* H₂ILaS₂ (P2₁/m): r2SCAN formation enthalpy -1.22 eV per atom
* MnTiO3 (R3c): PBE formation enthalpy -2.36 eV per atom [measured: MnTiO3 (R-3): formation enthalpy = -1355.6 kJ/mol (298 K)]
* CuLu₂O₁₄S₂Te₂ (P-1): r2SCAN formation enthalpy -1.96 eV per atom
* cubic Laves phase Mn₂Zr: PBE formation enthalpy -0.17 eV per atom [measured: Mn2Zr (P63/mmc): formation enthalpy = -66.6 kJ/mol, or -0.2301 eV/atom (high-temperature drop calorimetry)]
* magnesium gold antimonide (MgAuSb) (F-43m): r2SCAN formation enthalpy -0.48 eV per atom
* barium lutetium fluoride (BaLuF₅) (P4/nbm): r2SCAN formation enthalpy -4.31 eV per atom
* lithium nickel boride (LiNi₃B₂) (Imma): r2SCAN formation enthalpy -0.30 eV per atom
* lutetium oxychloride (LuOCl) (C2/m): r2SCAN+rVV10 formation enthalpy -3.22 eV per atom [measured: LuOCl (R-3m): formation enthalpy = -987.3 kJ/mol, or -3.411 eV/atom (solution calorimetry in 1.000 N HCl)]
* magnesium cobalt manganese oxide (Mg₂CoMnO₄) (R3m): r2SCAN+U formation enthalpy -2.31 eV per atom
* B2 MnV: PBE formation enthalpy -0.27 eV per atom
* AsF₇RbSb (P1): r2SCAN+D3 formation enthalpy -2.55 eV per atom
* AgCsP₂S₆ (C2): r2SCAN+rVV10 formation enthalpy -0.54 eV per atom
* chromium tungsten oxide (CrWO₄) (P2/c): r2SCAN formation enthalpy -2.27 eV per atom
* epsilon-InNi: r2SCAN formation enthalpy -0.22 eV per atom [measured: formation enthalpy = -47.35 kJ/mol (298.15 K, experimental value quoted from Schmid)]
* AgPoTl (Pnma): r2SCAN+rVV10 formation enthalpy -0.13 eV per atom
* sodium bismuth antimonide (Na₆BiSb) (P4/nmm): r2SCAN+rVV10 formation enthalpy -0.52 eV per atom
* K4Au5Sn (C2/m), no spin: r2SCAN formation enthalpy -0.34 eV per atom
* CuNa₂O₁₂P₄ (C2/c): r2SCAN formation enthalpy -2.21 eV per atom
* thallium oxychloride (TlOCl) (P4/nmm): optB86b-vdW formation enthalpy -0.74 eV per atom
* AsCl₄H₂P (P1): r2SCAN+D4 formation enthalpy -0.53 eV per atom
* As₂Li₉Sb (Immm): HSE06 formation enthalpy -0.75 eV per atom
* C2I (Pmma): r2SCAN formation enthalpy 0.05 eV per atom
* IrSBr5 (P-1): r2SCAN+rVV10 formation enthalpy -0.26 eV per atom
* Ba₂ISb (Fd-3m): r2SCAN+rVV10 formation enthalpy -1.67 eV per atom